Within DFT (r2SCAN), HoFe₃Ge₂ (space group #194) (remark: 4f moments left out; the magnetic order is undecided) is found to have a largest atomic moment of 2.79 μB, a magnetisation of 0.00 T, a size of the spin polarisation at Fermi level of 0.00 % and a lead of parallel spins over the best other order of -3 meV per magnetic atom.
Within DFT (r2SCAN), monoclinic intermetallic Mn$_3$Pd$_7$ (space group C2/m, no. 12) is found to have a largest atomic moment of 4.20 μB, a magnetisation of 0.00 T, a size of the spin polarisation at Fermi level of 0.00 % and a lead of parallel spins over the best other order of -46 meV per magnetic atom.
monoclinic Ag$_3$GeO$_4$ (space group C2, no. 5) was studied in DFT (r2SCAN), where its largest atomic moment equals 0.24 μB, its magnetisation equals 0.10 T, its size of the spin polarisation at Fermi level equals 72 % and its lead of parallel spins over the best other order equals 4 meV per magnetic atom.
Experimentally, CsCoO2 (Cmce) has an ordered moment of 2.628 μB (for Co, 300 K, neutron powder diffraction). beta-CsCoO$_2$ was studied in r2SCAN+U, where its largest atomic moment equals 2.70 μB, its magnetisation equals 0.00 T and its lead of parallel spins over the best other order equals -208 meV per magnetic atom.